First-principles data

Crystal  Space group  Case  Functional  Remark  Result  observed
BaZrN₂  P4/nmm  -  DFT (PBEsol)  -  cell volume per atom 17.8 Å³ per atom  -
HfSc₃Ni₂  Fmm2  -  SevenNet-0 (machine-learned potential)  -  lowest zone-center optical phonon frequency (negative if imaginary) 79.94 cm^-1  -
La2NbAsO8  I-4m2  +2% biaxial strain in the (100) plane  HSE06 hybrid DFT  -  calculated direct band gap 5.958 eV  -
CaIn2Se4  Fd-3m  -  DD-RSH-CAM  -  calculated band gap 2.14 eV  -
Tl₂CdZnF₆  P4/mmm  external pressure of 4 GPa  DFT (PBEsol)  -  lowest zone-center optical phonon frequency (negative if imaginary) -46.76 cm^-1; mean high-frequency relative permittivity 3.478; n_avg (long-wavelength limit, mean over directions) 1.865; birefringence (ne − no) 0.004  -
LiHfPtAl  F4̄3m  -  GW (G0W0@HSE06)  -  calculated direct band gap 2.571 eV  -
Hf₃TiCN₃  P4/mmm  cell parameters taken from Hf₃ZrCN₃  DFT-LDA  -  calculated band gap 0.00 eV  -
CsCl-type PdIn  -  (111) biaxial strain, ε = +2%  r2SCAN meta-GGA  -  cell volume per atom 17.8 Å³ per atom  -
Hf₅TiS₆  P6̄2m  -  mBEEF  -  cell volume per atom 16.5 Å³ per atom  -
SrAl₂S₄  I422  -  PBEsol+SOC  -  lowest zone-center optical phonon frequency (negative if imaginary) 61.64 cm^-1  -
InAlPSb  P3m1  -  TASK  -  calculated band gap 0.93 eV  -
Rb₂K₂BeAsP  R3m  -3% [112̄0] uniaxial strain  DFT (PBEsol)  -  E(ε) − E(0) 2.457 meV atom⁻¹; uniaxial stress σ (positive in tension) -0.764 GPa  -
TaAl₂  Pmmn  -  r2SCAN meta-GGA  -  DOS near EF (about ±0.2 eV) 0.481 states/eV per atom; direction-averaged Drude plasma frequency 6.199 eV; direction-averaged ρλ 9.493 10⁻¹⁶ Ω m²  -
TiSi₃C₄  Cm  -  r2SCAN meta-GGA  -  average electron effective mass 0.57 mₑ  -
Mg2Y3In  P-3m1  -  HSE06 hybrid DFT  -  cell volume per atom 27.0 Å³ per atom  -
Hf₃VP₄  P3m1  -  DFT (PBEsol)  -  cell volume per atom 16.5 Å³ per atom  -
CsCl-type FeSi  -  -  r2SCAN meta-GGA  without LO-TO splitting  ω_max(Γ) 340 cm^-1  FeSi (cubic, P213): highest zone-centre phonon = 466 cm⁻¹ (single crystal, 20 K, infrared reflectivity with Kramers-Kronig analysis)
NbB₄  Immm  -  HSE06 hybrid DFT  -  elastic-constant Debye temperature TD 1026 K  -
L12 PdCu3  Pm-3m  at 1.5 GPa  rSCAN  -  calculated band gap 0.00 eV  PdCu3 (Fm-3m) at ambient pressure: band gap = 0 eV (a metal, no gap)
TiN  P-62m  -  HSE06 hybrid DFT  without LO-TO splitting  ω_max(Γ) 764 cm^-1  -
Sc₃NiCu₂  Cmmm  -  PET-OMat-S (machine-learned potential)  -  Voigt–Reuss–Hill shear modulus 35.95 GPa; Young's modulus E in the Hill approximation 95.58 GPa; VRH Poisson's ratio 0.329; polycrystalline longitudinal sound velocity 5.154 km/s; transverse elastic wave velocity in the polycrystal 2.601 km/s; elastic-constant Debye temperature TD 339.7 K  -
CsTlO₂  R3̄m  -  DFT (PBEsol)  doubtful  mean high-frequency relative permittivity 5.685; n_avg (long-wavelength limit, mean over directions) 2.384  -
Nb3Ru  Fm-3m  -  r2SCAN meta-GGA  -  crystallographic density Dx 9.486 g/cc; average distance from each atom to its closest neighbor 2.785 Å; a-axis lattice constant 6.431 Å; minimum nearest-neighbour distance for Ru 2.785 Å  -
ordered MgSe₀.₇₅Te₀.₂₅  R3m  -  BEEF-vdW  -  harmonic mean of the directional hole effective masses 0.531 mₑ; Voigt–Reuss–Hill shear modulus 15.95 GPa; Young's modulus E in the Hill approximation 42.34 GPa; second-order elastic constant C11 66.94 GPa; second-order elastic constant C12 29.64 GPa  -